First-principles data

At the r²SCAN+rVV10 level, LiRh2Ge [Immm] shows an average DOS within approximately ±0.4 eV of the Fermi level of 0.252 states/eV per atom.
According to DFT (r2SCAN), Ti4Si3Ge [Cm] has an average DOS within approximately ±0.4 eV of the Fermi level of 0.449 states/eV per atom, a max. Γ phonon freq. (computed cell) of 445.8 cm^-1 and an energy of mixing ΔE_mix (reference states: TiSi and TiGe, both in space group Cmcm) of 8.321 meV atom⁻¹.
At the rev-vdW-DF2 level, NbTaGe [Fmmm] shows an average DOS within approximately ±0.4 eV of the Fermi level of 0.570 states/eV per atom.
According to DFT (LDA), Pd9Ag2Au [P-3m1] has an average DOS within approximately ±0.4 eV of the Fermi level of 1.136 states/eV per atom.
At the rVV10 level, Ta4Si3GeS4 [I-42m] shows an average DOS within approximately ±0.4 eV of the Fermi level of 0.425 states/eV per atom, a Voigt–Reuss–Hill shear modulus of 62.33 GPa, a VRH Young's modulus of 159.7 GPa, an elastic constant C11 of 272.3 GPa, an elastic constant C12 of 69.96 GPa and an elastic constant C13 of 98.33 GPa.
According to BLYP, Co3Si [Pm-3m] has an average DOS within approximately ±0.4 eV of the Fermi level of 1.609 states/eV per atom, a spin polarization near EF of -27.59 % and a largest single-site spin moment (m_max) of 0.381 μ_B.
At the AM05 level, ordered Ba0.5Sr0.5InN [Imma] shows an average DOS within approximately ±0.4 eV of the Fermi level of 0.211 states/eV per atom.
According to DFT (PBEsol), ordered Mg2.5Cd0.5Zn2Sn [I4/mmm] ((001) biaxial strain, ε = +0.8%) has an average DOS within approximately ±0.4 eV of the Fermi level of 0.344 states/eV per atom, a strain energy of 0.412 meV atom⁻¹ and an average in-plane normal stress (+ tensile, − compressive) of 0.340 GPa.
At the r²SCAN+rVV10 level, Mn4Rh4BiSb3 [P-43m] shows an average DOS within approximately ±0.4 eV of the Fermi level of 0.595 states/eV per atom, a spin polarization near EF of 3.28 %, a largest single-site spin moment (m_max) of 4.072 μ_B and an energy of mixing ΔE_mix (reference states: MnRhSb and MnRhBi, both in space group F-43m) of 0.873 meV atom⁻¹.
At the DFT (LDA) level, MnGa4 [Im-3m] ((001) biaxial strain, ε = -1%) shows an average DOS within approximately ±0.4 eV of the Fermi level of 0.528 states/eV per atom and a largest single-site spin moment (m_max) of 0.729 μ_B. In the lab, unstrained MnGa4 (cubic PtHg4 type, Im-3m) shows an ordered moment of 0.8 μB (for Mn, 1.5 K, neutron powder diffraction).
At the TPSS level, TiZn [Cmmm] shows an average DOS within approximately ±0.4 eV of the Fermi level of 0.688 states/eV per atom.
At the HSE06+D3(BJ) level, Ti3Sn2S5Se5 [P3m1] (at 8 GPa) shows an average DOS within approximately ±0.4 eV of the Fermi level of 0.132 states/eV per atom.
At the DFT (PBEsol) level, AuCu2 [C2/m] shows an average DOS within approximately ±0.4 eV of the Fermi level of 0.298 states/eV per atom.
At the PBEsol+SOC level, BaCdCu2O4 [Cmmm] shows an average DOS within approximately ±0.4 eV of the Fermi level of 0.346 states/eV per atom.
According to DFT (r2SCAN), Ti2W4CN5 [P3m1] has an average DOS within approximately ±0.4 eV of the Fermi level of 0.411 states/eV per atom.
According to DFT (PBEsol), ordered SrZn0.5Cd1.5AlSi [C2] has an average DOS within approximately ±0.4 eV of the Fermi level of 0.245 states/eV per atom.